{"formula": "LaBi2O4Cl", "sg": "P4/mmm", "xc": "GW (G0W0@HSE06)", "calculated E_gap [eV]": 2.85, "expt.": "LaBi2O4Cl (P21/c): band gap = 2.79 eV (powder, optical absorption edge)"}
{"formula": "SrSiO3", "sg": "Pm-3m", "xc": "derived from diffusion Monte Carlo on cohesion (with LDA's fixed nodes) and from the RPA on formation and cohesion (on r2SCAN's orbitals)", "RPA underestimation of the cohesive energy [eV per atom]": 0.25}
{"formula": "InGeSe", "sg": "R-3m", "xc": "r2SCAN", "ε_∞ (r2SCAN)": 9.54}
{"formula": "Ti3C", "sg": "Immm", "case": "(010) surface", "xc": "r2SCAN", "E_surf [J/m^2]": 1.90}